According to rVV10, C2H9N4O4P (Cc) (remark: doubtful) has a mean electron effective mass of 3.01 m_e. According to DFT (r2SCAN), Ru4PdGa5 (P4/mmm) has a bulk modulus of 208 GPa. At the DFT (r2SCAN) level, lead borophosphate (P3_121) (+2.4% equibiaxial strain in (10-10), other strain components zero) shows a median energy of the optical transitions of 10.22 eV, an energy relative to the unstrained cell of 8.982 meV/atom and a mean in-plane stress, positive in tension of 5.292 GPa. At the DFT (r2SCAN) level, CrNi6Si (P4/mmm) (remark: doubtful: it includes the strain energy of another functional's geometry) shows a formation energy of -0.2 eV/atom. In experiments on unstrained NaAlSi (P4/nmm), the volume is 21.03 Å³/atom (diffraction). According to PBEsol+D3(BJ), NaAlSi (P4/nmm) (-1% biaxial strain parallel to (001)) has a volume of 19 Å³/atom. At the DFT-PBEsol level, K4HClBr2 (P2/m) shows a shear modulus (Hill average) of 8.63 GPa, a Young's modulus (Hill average) of 21.83 GPa, a Poisson's ratio (Hill average) of 0.265, a longitudinal speed of sound in a polycrystal of 3.390 km/s and a transverse speed of sound in a polycrystal of 1.918 km/s. At the vdW-DF level, InGa3P4 (P3m1) (remark: doubtful: it includes the strain energy of another functional's geometry) shows a formation energy of -0.3 eV/atom. At the DFT-PBEsol level, Co4RhNi (P-6m2) shows a bulk modulus of 241 GPa. At the DFT-PBEsol level, monoclinic FeNbO4 (P2/c) (+1% biaxial strain in the (001) plane) shows a largest spin moment on one atom of 3.965 μB, an energy relative to the unstrained cell of 1.750 meV/atom and a mean in-plane stress, positive in tension of 2.843 GPa. Measurements on CuInS2 (I-42d) find a band gap of 1.53 eV (chalcopyrite, single crystal, 300 K, spectroscopic ellipsometry). At the HSE03 level, chalcopyrite copper indium disulfide shows a calculated smallest direct gap of 1.095 eV. At the r2SCAN+D3(BJ) level, Hf3ZrS8 (R-3m) shows a calculated smallest direct gap of 1.253 eV. According to r2SCAN+rVV10, H4NiO2F2 (C2/m) has a largest spin moment on one atom of 1.752 μB and a median energy of the optical transitions of 14.48 eV.